First-principles data

| crystal | space group | experiment | functional | remark | result |
|---|---|---|---|---|---|
| Rh3PdGa2 | P-3m1 | - | DFT (r2SCAN) | without LO-TO splitting | highest zone-center phonon frequency 251 cm⁻¹ |
| VMn₂Al | Fm3̄m, #225 | ordered moment 1.5 μB (for Mn, give or take 0.3, by neutron diffraction) | SCAN+rVV10 | doubtful | density of states within about 0.2 eV of the Fermi level 0.400 states/eV per atom; mean Fermi velocity 4.517 10⁵ m/s; spin polarisation near the Fermi level 12.39 %; largest spin moment on one atom 3.256 μB |